NbW2CN2 (P-6m2), -0.8% biaxial strain in the (0001) plane
functional: GGA-PBE
calculated E<sub>g</sub>: 0.00 eV

Sb<sub>2</sub>Se<sub>3</sub> (antimony triselenide) (Pnma, #62), (100) plane strained biaxially by +2.25%, remaining dimensions unchanged
functional: HSE06@PBE
calculated E<sub>g</sub>: 1.28 eV
experiment: unstrained Sb2Se3 (orthorhombic, Pnma): band gap = 1.2 eV (0 K, approximate)

ordered SnS<sub>1.5</sub>Se<sub>0.5</sub>, 2D sheet
functional: HSE06 hybrid DFT
remark: doubtful: the cells may differ in a second way, such as a distortion that only some of them made, so their differences needn't come from the stated change
calculated E<sub>g</sub>: 1.84 eV

MoSeTe, sheet
functional: DFT-LDA
calculated E<sub>g</sub>: 1.41 eV

PdAuAgIn (F-43m)
functional: GGA-PBE
calculated E<sub>g</sub>: 0.00 eV

NaHgAs3O6 (R3)
functional: DFT-LDA
calculated E<sub>g</sub>: 1.45 eV

RuCoNi (P3m1, #156), +3% (0001) biaxial strain
functional: WC
calculated E<sub>g</sub>: 0.00 eV

SrZn<sub>2</sub>P<sub>2</sub> (P-3m1, #164), shear strain of +4.5% between the [11-20] and [0001] directions
functional: HSE06@PBE
calculated E<sub>g</sub>: 1.42 eV
experiment: SrZn2P2 (P-3m1): optical gap = 1.7 eV (an indirect gap, at an unstated temperature, from a diffuse-reflectance Tauc plot, on a powder)

La2O2Se (P-3m1), +2% uniaxial strain along [0001]
functional: GGA-PBEsol
calculated E<sub>g</sub>: 2.23 eV

HfZrO4 (Pc), +3% biaxial strain in the (001) plane, other dimensions held
functional: HSE06@PBE
calculated E<sub>g</sub>: 5.65 eV

ordered Ba<sub>0.5</sub>Sr<sub>0.5</sub>Hf<sub>0.5</sub>Ti<sub>0.5</sub>O<sub>3</sub> (F-43m, #216)
functional: GGA-PBE
calculated E<sub>g</sub>: 2.45 eV

In<sub>7</sub>P<sub>5</sub>As<sub>2</sub> (C2, #5), C2-ordered, unlike-pair fraction 48%
functional: GGA-PBE
calculated E<sub>g</sub>: 0.31 eV

FeNi<sub>2</sub> (Cmmm, #65), -0.75% (100) biaxial strain
functional: GGA-PBE
calculated E<sub>g</sub>: 0.00 eV

ordered In<sub>0.5</sub>Al<sub>0.5</sub>As<sub>0.5</sub>Sb<sub>0.5</sub> (R3m, #160)
functional: PBE0
calculated E<sub>g</sub>: 1.05 eV

FeCoPtRh (Pmmm), on the lattice of FeCoPtNi
functional: WC
calculated E<sub>g</sub>: 0.00 eV

CsLiO (Cmcm, #63)
functional: PBE0@PBE
calculated E<sub>g</sub>: 3.75 eV

Ir<sub>2</sub>PtNiSi<sub>4</sub> (Pm, #6), under uniaxial strain of +2.4% in the [100] direction
functional: LAK
calculated E<sub>g</sub>: 0.00 eV

ordered In<sub>0.25</sub>Ga<sub>0.75</sub>Se<sub>0.75</sub>S<sub>0.25</sub> (P3m1, #156), 6 GPa
functional: rev-vdW-DF2
calculated E<sub>g</sub>: 0.63 eV

SrPbSnTiO<sub>6</sub> (I-4, #82), -0.75% (100) biaxial strain
functional: GGA-PBE
calculated E<sub>g</sub>: 2.81 eV

TiO2 (P3121), +0.8% uniaxial strain along [1-100]
functional: HSEsol
calculated E<sub>g</sub>: 4.94 eV
experiment: unstrained TiO2 (tetragonal): band gap = 3.1 eV

ordered Sn<sub>0.5</sub>Si<sub>0.5</sub>O<sub>2</sub> (Ima2, #46)
functional: HSE06@PBE
calculated E<sub>g</sub>: 4.16 eV

ordered ZnSe<sub>0.75</sub>Te<sub>0.25</sub> (Cm, #8)
functional: mBJ
calculated E<sub>g</sub>: 2.30 eV

NaSb (Fm-3m, #225)
functional: HSEsol
calculated E<sub>g</sub>: 0.00 eV
experiment: NaSb (P21/c): band gap = 0.82 eV

alpha-cristobalite silicon dioxide, under uniaxial strain of -0.5% in the [001] direction
functional: GGA-PBEsol
calculated E<sub>g</sub>: 5.92 eV
experiment: unstrained SiO2 (phase not stated): band gap = 9.0 eV (indirect)